Computed values

BaSr3Ti4O12 (P4/mmm) | HSE | calculated band gap 3.23 eV [measured: Ba0.25Sr0.75TiO3 (alloy, Pm-3m): band gap 3.4 eV (film, UV-vis spectrophotometry)]
Pt₂S₃Se (Pm), cell parameters taken from Sn₂S₃Se | r2SCAN+rVV10 | calculated band gap 1.11 eV
AgCNS (Pnnm), -1.5% biaxial strain parallel to (001) | r2SCAN+D3(BJ)+SOC | calculated band gap 2.76 eV [measured: AgCNS (C2/c): band gap 3.4 eV (powder, nanostructure, diffuse reflectance)]
Sc₂SbTe (R3̄m) | HSE | calculated band gap 0.00 eV
Cs₃H₂F (Fmmm) | HISS | calculated band gap 4.00 eV
Pd₄CuGaAs (P4/mmm) | r2SCAN-L | calculated band gap 0.00 eV
HfNiSi₄ (R3̄m), cell parameters taken from TiNiSi₄ | HSE | calculated band gap 0.00 eV
Pb₂O₃ (lead sesquioxide) (P2₁/c), external pressure of 16 GPa | vdW-DF-cx | calculated band gap 1.08 eV